Within r²SCAN+rVV10, Rb3BS3 [P21/c] is found to have an incompressibility of 18 GPa.
Al₃Ti₁₀Sb₃ [Fmm2] was studied in r²SCAN, where its incompressibility equals 124 GPa.
Within r²SCAN, IrCr₂B₂ [Pnnm] is found to have an incompressibility of 216 GPa.
SrZrB₂O₆ [R3̄] was studied in r²SCAN, where its incompressibility equals 110 GPa.
Within r²SCAN, AlCsS₂ [C2/c] is found to have an incompressibility of 17 GPa.
Within r²SCAN+rVV10, bismuth selenoiodide [Pnma] is found to have an incompressibility of 21 GPa.
In the lab, Hf3AlN (phase not stated) shows a bulk modulus of 149 GPa (ceramic). Hf3AlN [Cmcm] was studied in r²SCAN, where its incompressibility equals 163 GPa.
Within r²SCAN, Mn13Fe3 [Amm2] is found to have an incompressibility of 89 GPa.
Within r²SCAN, In₂Ti₂N [R3̄m] is found to have an incompressibility of 113 GPa.
Within r²SCAN+rVV10, V2O3(SO4)2 [C2/c] is found to have an incompressibility of 42 GPa.
GaCo₆Y₁₂ [Im3̄] was studied in r²SCAN, where its incompressibility equals 52 GPa.
ZnMnGe [P4/nmm] was studied in r²SCAN, where its incompressibility equals 71 GPa.
Within r²SCAN, Ta3Nb2B6 [Cmmm] is found to have an incompressibility of 295 GPa.
La3AlS6 [Cmc21] was studied in r²SCAN, where its incompressibility equals 62 GPa.
Within r²SCAN, AgZnInTe3 [Cm] is found to have an incompressibility of 44 GPa.
Within r²SCAN, VHfSi [I4/mmm] (spin-restricted) is found to have an incompressibility of 171 GPa.
cubic GaRuMn₂ was studied in r²SCAN, where its incompressibility equals 149 GPa.
Within PBEsol, CdNiLa [P6̄2m] is found to have an incompressibility of 78 GPa.
Sn₃ZnSr₂ [P6₃/mmc] was studied in r²SCAN, where its incompressibility equals 41 GPa.
Within r²SCAN, CdAsP [I2₁2₁2₁] is found to have an incompressibility of 48 GPa.
Sc₃YO₆ [P2₁/m] was studied in r²SCAN, where its incompressibility equals 182 GPa.
In the lab, MnCuO2 (C2/m) shows a bulk modulus of 116 GPa (monoclinic distorted delafossite, powder, synchrotron XRD in diamond anvil cell). Within r²SCAN+U, MnCuO₂ [C2/m] is found to have an incompressibility of 127 GPa.
Within r²SCAN, L10 CoNi [P4/mmm] is found to have an incompressibility of 224 GPa.
Within r²SCAN, Tl₂Pd [I4/mcm] is found to have an incompressibility of 66 GPa.